DFT results

Compound & Space group & Case & Method & Result & expt. \\
\hline
Kr (krypton) & Fm-3m, #225 & at a pressure of 4.5 GPa & HSE06+BSE & binding energy of the lowest direct exciton 0.922 eV; energy of the lowest bright exciton 8.129 eV; refractive index at 589 nm with excitons 1.697 & Kr (fcc, Fm-3m) at ambient pressure: exciton binding energy 1.53 eV (Wannier series Rydberg, fitted for n >= 2); Kr (solid, Fm-3m) at ambient pressure: refractive index 1.367 (at 589 nm, 67 K) \\
β-tridymite SiO2 & P63/mmc & - & HSE & calculated smallest direct gap 7.186 eV & SiO2 (P42/mnm): optical gap 8.75 eV (single crystal, 290 K, optical absorption threshold) \\
BiTaO$_{4}$ (bismuth tantalate) & I4$_{1}$/amd, #141 & - & AM05 & volume 15.8 Å³ per atom & BiTaO4 (Pnna): volume 13.72 Å³/atom (diffraction) \\
Cu$_{2}$GaAlSe$_{4}$ & Ama2, #40 & - & PET-OMat-S (machine-learned potential) & energy of formation -0.51 eV per atom & - \\
PdAl$_{2}$ & Fm-3m, #225 & at a pressure of 8 GPa & r²SCAN & lattice constant a 5.788 Å; density 5.493 g/cm³; mean distance to the nearest neighbour 2.506 Å; shortest distance from Al to its first shell of neighbours 2.506 Å; longest distance from Al to its first shell of neighbours 2.506 Å; change in volume -5.682 % & - \\
zinc-blende CdSe & F-43m & +2.4% biaxial strain in the (110) plane, other dimensions held & GW (G0W0 from HSE06) & calculated band gap 1.64 eV & unstrained CdSe (zincblende, F-43m): band gap 1.67 eV \\
CuAgB$_{2}$Se$_{4}$ & I-4, #82 & biaxial ε$_{∥}$ = +1.5%, (001) plane & ωB97X & calculated smallest direct gap 6.974 eV & - \\
CuLaOTe & P4/nmm, #129 & lattice fixed to that of CuInOTe & r²SCAN & mean distance to the nearest neighbour 2.458 Å; mean distance from the La site to its 4 nearest neighbours 2.333 Å & - \\